DFT results

Task: estimate the SCAN result for BaCaRuGaO6 in No. 216 (remark: not the ground state; doubtful).
Answer: mh* (harmonic average over directions) 1.903 m₀

Task: estimate the vdW-DF3-opt2 result for YPd4Cu2Ga in No. 166.
Answer: calculated bandgap 0.00 eV

Q: What does DFT (PBEsol) give for LaPtSbO6 in No. 149 (-2.4% biaxial strain in the (10-10) plane)?
A: The calculated bandgap is 2.38 eV.

Q: What does r2SCAN+D3(BJ) give for Hf4SnS3Se7 in No. 156 (-0.8% uniaxial strain along [1-100])?
A: The calculated bandgap is 0.50 eV.

Q: What does LAK give for Co4AuGa5 in No. 123?
A: The D(E) averaged from about 0.2 eV below to about 0.2 eV above EF is 0.386 states/eV per atom, the spin polarization around the Fermi energy is 3.29 % and the maximum atom-resolved spin moment is 0.912 Bohr magnetons.

Task: estimate the TPSSh result for C14H14N4O6 in No. 2 (at 1.5 GPa).
Answer: calculated direct band gap 3.030 eV

Q: What does HISS give for C2H3P5O2 in P212121?
A: The calculated bandgap is 1.92 eV.

Task: estimate the DFT (r2SCAN) result for PdNi5 in C2/m.
Answer: magnetic moment per atom 0.67 Bohr magnetons per atom

Task: estimate the rVV10 result for C2F3N in P21/c (at 1.5 GPa).
Answer: CBM effective mass 2.65 m₀

Task: estimate the MACE-MPA-0 (machine-learned potential) result for MgIrAgIn in No. 111.
Answer: shear modulus (VRH average) 29.43 GPa, Hill Young's modulus EH 81.07 GPa, maximum zone-centre phonon frequency ω_max of the modelled cell 246.6 cm^-1, E − E(F-43m ordering) 3.057 meV per atom, Poisson's ratio νH in the Hill approximation 0.377 and speed of sound (longitudinal, polycrystalline) 3.777 km/s

Task: estimate the hybrid DFT (HSE06) result for TiFe2In in No. 123 (remark: doubtful: it includes the strain energy of another functional's geometry).
Answer: enthalpy of formation -0.08 eV per atom

Q: What does PET-OMat-S (machine-learned potential) give for Sc5PdGe4 in No. 123?
A: The min. optical phonon freq. at Γ (imag. as negative) is 27.67 cm^-1.

Task: estimate the DFT (PBEsol) result for NbVRu4Zn2 in P4/mmm (+0.5% uniaxial strain along [110]).
Answer: D(E) averaged from about 0.2 eV below to about 0.2 eV above EF 0.636 states/eV per atom, strain-induced change in total energy 0.288 meV per atom and stress along the uniaxial loading direction (positive for tension) 1.536 GPa

Q: What does MACE-MPA-0 (machine-learned potential) give for BaAs in P63/mmc?
A: The elastic constant C44 is 21.99 GPa, the Poisson's ratio νH in the Hill approximation is 0.282, the speed of sound (longitudinal, polycrystalline) is 3.763 km/s, the speed of sound (shear waves, polycrystal) is 2.074 km/s and the elastic-constant Debye temperature TD is 208.2 K.

Task: estimate the GAM result for C10H2F4O2Se in No. 2.
Answer: CBM effective mass 1.04 m₀

Task: estimate the HSE06+D3 result for C6H6INO in P21 (at 1.5 GPa).
Answer: mean atomic volume 10.6 Å^3/atom

Q: What does DFT (PBEsol) give for Pb3CdS4 in No. 166?
A: The min. optical phonon freq. at Γ (imag. as negative) is 41.38 cm^-1.

Q: What does DFT (LDA) give for Ca2Mo2NO5 in P4/mmm (on the lattice of Sr2Mo2NO5)?
A: The calculated bandgap is 0.00 eV.

Q: What does vdW-DF2 give for Gd2CN2O2 in No. 164 (-1.6% biaxial strain in the (0001) plane)?
A: The calculated bandgap is 2.74 eV.

Q: What does DFT (PBEsol) give for ordered Sn0.125Si0.875C in No. 160?
A: The CBM effective mass is 0.53 m₀.

Q: What does DFT (PBEsol) give for TlInCdGeS4 in I222?
A: The enthalpy of formation is -0.42 eV per atom.

Measurements on C18H12N4 (P-1) at ambient pressure find a volume of 11.19 Å³/atom (295 K, diffraction).
Task: estimate the rVV10 result for C18H12N4 in P-1 (at 2 GPa).
Answer: mean atomic volume 9.4 Å^3/atom

Task: estimate the r2SCAN+rVV10 result for NiPt3O8 in No. 164 (+1.5% biaxial strain in the (0001) plane).
Answer: CBM effective mass 2.00 m₀

Q: What does DFT (r2SCAN) give for Fe4PtPd3 in No. 12?
A: The D(E) averaged from about 0.2 eV below to about 0.2 eV above EF is 0.585 states/eV per atom, the spin polarization around the Fermi energy is -54.71 % and the maximum atom-resolved spin moment is 3.179 Bohr magnetons.